First-principles data

Within r²SCAN+D3(BJ)-ATM, Lu$_{2}$ScAlO$_{6}$ (C2/m) (+3% uniaxial strain along [010], other dimensions held) is found to have a hole mass (harmonic mean over directions) of 1.395 m_e. Within HSE06+D3(BJ), HfWS$_{3}$Se (R3m) (on the lattice of TiWS3Se) is found to have a calculated band gap of 0.00 eV. CsNaHgBi (R3m) was studied in PET-OMat-S (machine-learned potential), where its lowest optical phonon at the zone centre (negative if imaginary) equals 20.73 cm⁻¹. Within DFT (PBEsol), Pb4SeSTe2 (I-4) is found to have a formation energy of -0.19 eV per atom. Within mTASK, In$_{2}$AlBP$_{4}$ (Amm2) is found to have an onset of strong absorption (10 per μm) of 2.991 eV, a reflectance at 589 nm of 25.97 %, a refractive index at 589 nm of 3.071, an extinction coefficient at 589 nm of 0.137, a refractive index at 193 nm of 2.476 and an extinction coefficient at 193 nm of 2.587. Within PET-OMat-S (machine-learned potential), In$_{3}$Al$_{2}$Sb$_{4}$As (Imm2) is found to have a formation energy of -0.14 eV per atom. Rb$_{2}$PbF$_{2}$I$_{4}$ (I4/mmm) was studied in SevenNet-l3i5 (machine-learned potential), where its lowest optical phonon at the zone centre (negative if imaginary) equals -28.60 cm⁻¹. Within r²SCAN+SOC, MoPt$_{2}$ (Immm) (+2% biaxial strain in the (010) plane, other dimensions held) is found to have a density of states within about 0.2 eV of the Fermi level of 0.627 states/eV per atom and a mean Fermi velocity of 4.890 10⁵ m/s. As measured, S (orthorhombic, Fddd) has a bulk modulus of 7.7 GPa. S (C2221) was studied in DFT-LDA, where its bulk modulus equals 19 GPa. Within PBEsol+DMFT, K2NiF4-type Rb$_{2}$MnF$_{4}$ is found to have a largest lasting moment of a d shell in the paramagnet of 4.910 μB and a largest instantaneous moment of a d shell of 4.919 μB. Within hybrid DFT (HSE06), NbRh$_{2}$ (Fd$\bar{3}$m) is found to have a formation energy of -0.25 eV per atom. Within DFT (PBEsol), WAs$_{2}$ (I4/mcm) is found to have a lowest optical phonon at the zone centre (negative if imaginary) of 99.15 cm⁻¹. Within DFT (r2SCAN), BaNbSb2O8 (P-3m1) is found to have a formation energy of -2.00 eV per atom. CoPt$_{2}$Ni$_{5}$ (Cmmm) was studied in PET-OMat-S (machine-learned potential), where its shear modulus (Hill average) equals 87.61 GPa, its Young's modulus (Hill average) equals 228.3 GPa, its Poisson's ratio (Hill average) equals 0.303, its longitudinal speed of sound in a polycrystal equals 4.934 km/s, its transverse speed of sound in a polycrystal equals 2.624 km/s and its elastic Debye temperature equals 380.1 K. Within HSE06+BSE, C$_{12}$H$_{10}$Cl$_{2}$ZnN$_{2}$O$_{4}$ (P$\bar{1}$) is found to have a binding energy of the lowest direct exciton of 1.406 eV. In experiments on USbTe (P4/nmm), the ordered moment is 1.93 μB (tetragonal P4/nmm, single crystal, for U, magnetization). Within HSE03, USbTe (P4/nmm) is found to have a largest spin moment on one atom of 2.671 μB.